V2MnBaK2O8 (space group P-3m1, trigonal) (+2% (11-20) biaxial strain, out-of-plane dimension fixed) was studied in EV93, where its maximum local spin moment equals 4.450 μB.
SrPbO3 (space group Pm-3m) was studied in HSE06, where its E_form equals -1.6 eV/atom. Experiment gives SrPbO3 (Pnma) a formation enthalpy of -949.4 kJ/mol, or -1.968 eV/atom (powder, 298.15 K, isoperibol solution calorimetry in 6M HCl).
Au2BaSiS3Se (space group P1, triclinic) (in the BaAg2SiS3Se lattice) was studied in HSE06, where its calculated minimum vertical band gap equals 1.387 eV and its median optical transition energy equals 5.895 eV.
Ta8Ru3In (space group P4/mmm) was studied in PBEsol (remark: without LO-TO splitting), where its ω_max(Γ) equals 206 cm-1.
Within LAK, Co8W2NbTa (space group P3m1, trigonal) (remark: doubtful: it includes the strain energy of another functional's geometry) is found to have an E_form of 0.4 eV/atom.
C10H12Cl2CuN4O2 (space group P-1, triclinic) was studied in HSE06+D3(BJ), where its magnetization M equals 0.0 μ_B/atom.
V8Ti3ZrN4 (space group I4mm, tetragonal) was studied in r2SCAN, where its unit cell dimension a equals 4.358 angstrom, its c equals 20.33 angstrom, its ρ_calc equals 6.007 g/cm3 and its average distance from each atom to its closest neighbor equals 2.141 angstrom.
Within GW (G₀W₀@r2SCAN), Mo4ZrHfO16 (space group C2, monoclinic) (-1% equibiaxial strain in (001)) is found to have a photon energy at which the absorption coefficient reaches 10 μm⁻¹ of 4.968 eV, a reflectivity R(λ = 589 nm) of 14.30 %, a real refractive index (589 nm) of 2.217, an optical constant k at λ = 589 nm of 0.000, a real refractive index (193 nm) of 2.739 and an optical constant k at λ = 193 nm of 1.407.
Within PBEsol, Cd2Ir4WMo (space group P4/mmm, tetragonal) is found to have an E_form of -0.2 eV/atom.
LuBaP2O8 (space group P-3m1, trigonal) (2 GPa) was studied in HSE06, where its calculated band gap equals 0.0 eV.
InAuPd (space group I4mm, tetragonal) (ε_[001] = -1.5%, uniaxial) was studied in r2SCAN, where its DOS within ~0.2 eV of E_F equals 0.340 states/eV per atom, its average Fermi velocity equals 11.00 10⁵ m/s, its total energy per atom referenced to zero strain equals 0.937 meV atom⁻¹ and its axial stress under uniaxial loading (tensile positive) equals -1.022 GPa.
Within PBEsol, Hf2Cr2C3 (space group R3m, rhombohedral) (remark: doubtful: the average over energy may be far from the value at the Fermi level itself, and can even change the other way) is found to have a DOS within ~0.2 eV of E_F of 0.311 states/eV per atom.
C5H8NO3PSe (space group P21/c, monoclinic) was studied in r2SCAN+D3(BJ), where its E_form equals -0.6 eV/atom.
GaRhGd (space group P-62m, hexagonal) (in the LaRhGa lattice) was studied in r2SCAN, where its magnetization M equals 2.4 μ_B/atom.
Within PBEsol, Cd2Sn2STe3 (space group Pmmm) is found to have a mean atomic volume of 27 Å3/atom.
Ga4AlNP4 (space group R3m, rhombohedral) was studied in PBEsol, where its mean atomic volume equals 18 Å3/atom.